Computed values

r2SCAN run on monoclinic ordered Rb1.5Li0.5S (P21/m, No. 11) finished: calculated VBM–CBM gap = 2.5 eV
r2SCAN run on orthorhombic Mo2CaSrO6 (Pmc21, No. 26) finished: largest atomic magnetic moment = 0.84 Bohr magnetons, volume magnetization μ_0M = 0.00 T, Fermi-level spin polarization magnitude = 0.0 %
r2SCAN+rVV10 run on Na2Tl4SCl4 (P4/mnc) finished: net magnetization = 0.0 μB per atom
r2SCAN run on cubic CdAu (P213, No. 198) finished: net magnetization = 0.0 μB per atom
PBE0 run on SmB3O6 (C2/c) finished: density = 4.66 g/cm3, energy relative to the most stable decomposition products = 27 meV per atom
HSE06 run on monoclinic BiKP2S6 (Pc, No. 7) finished: calculated smallest direct band-gap energy E_g,dir = 2.19 eV [measured: BiKP2S6 (P21): band gap = 2.3 eV (powder, 295 K, UV-vis diffuse reflectance)]
r2SCAN run on rhombohedral FeAgF4 (R-3, No. 148) finished: net magnetization = 0.0 μB per atom
r2SCAN run on hexagonal Sn6Mn6Sm (P6/mmm, No. 191) (remark: 4f moments left out; the magnetic order is undecided) finished: largest atomic magnetic moment = 3.79 Bohr magnetons, volume magnetization μ_0M = 0.95 T, Fermi-level spin polarization magnitude = 25 %, energetic preference for ferromagnetism over the lowest-lying alternative ordering = 2 meV per magnetic atom [measured: Sn6Mn6Sm (Immm): saturation moment per atom = 1 μB (2 K, magnetization isotherms)]
r2SCAN+rVV10 run on triclinic Bi2KCl7 (P1, No. 1) finished: formation energy per atom = -1.4 eV/atom
r2SCAN run on hexagonal V2TeCl2 (P63/mmc, No. 194) finished: density = 4.28 g/cm3, energy relative to the most stable decomposition products = 98 meV per atom, cohesive energy of the solid = 4.03 eV/atom
r2SCAN+U run on orthorhombic Al3FeO6 (Pna21, No. 33) finished: net magnetization = 0.0 μB per atom
r2SCAN run on trigonal Ti2MgN (P-3m1, No. 164) finished: calculated VBM–CBM gap = 0.0 eV
PBE run on Cu2Sb-type MnAlGe (P4/nmm) finished: formation energy per atom = -0.2 eV/atom
r2SCAN run on hexagonal ZnKAs (P63/mmc, No. 194) finished: density = 3.79 g/cm3, energy relative to the most stable decomposition products = -103 meV per atom, cohesive energy of the solid = 2.34 eV/atom
r2SCAN run on Ba3W2O9 (P-3m1) finished: average volume per atom = 15 Å^3/atom [measured: Ba3W2O9 (R-3c): volume = 14.77 Å³/atom (diffraction)]
r2SCAN run on Ba2PbV2O8 (R-3m) finished: average volume per atom = 16 Å^3/atom